Simulation summary

Compound & Symmetry & Case & Functional & Remark & Cell volume per atom [Å^3/atom] & experiment \\
\hline
Cd2Zr & I41/amd, #141 & (001) in-plane biaxial strain of -0.75% & GGA-PBEsol & - & 20.5 & - \\
In2AuCuPd6 & P-1, #2 & (001) in-plane biaxial strain of -0.8% & r2SCAN meta-GGA & - & 15.6 & - \\
C12H12CrO6 & R3, #146 & 0.5 GPa & r2SCAN+D3(BJ) & - & 9.3 & C12H12CrO6 (R3) at ambient pressure: volume 10.30 Å³/atom (293 K, diffraction) \\
Ag2SiS3 & P21/c, #14 & +3% uniaxial deformation along [010] & r2SCAN meta-GGA & - & 21.6 & - \\
zircon-type VScO4 & - & (110) in-plane biaxial strain of -3% & GGA-PBEsol & - & 11.3 & unstrained VScO4 (I41/amd): volume 11.79 Å³/atom (296 K, diffraction) \\
NiFe13 & Amm2, #38 & (100) in-plane biaxial strain of -1.5% & GGA-PBEsol & doubtful & 9.7 & - \\
IrCoLaAsP & C222, #21 & - & optB86b-vdW & - & 17.7 & - \\
Ba3Ca2Nb4O15 & P3m1 & - & r2SCAN meta-GGA & - & 13.8 & - \\
AsS & C2/c & at 1.5 GPa & MACE-MPA-0+D3(BJ) (machine-learned potential) & - & 22.9 & AsS (C2/c) at ambient pressure: volume 25.21 Å³/atom (diffraction) \\
antiperovskite SnCa3O & Pm-3m, #221 & -1.5% uniaxial deformation along [111] & GGA-PBEsol & - & 21.5 & unstrained SnCa3O (Pm-3m): volume 22.59 Å³/atom (diffraction) \\
TaMoW2Co8 & P3m1 & - & r2SCAN meta-GGA & - & 11.9 & - \\
Sn4NiPd & P4/mmm, #123 & +2.25% uniaxial deformation along [001] & r2SCAN meta-GGA & - & 21.6 & - \\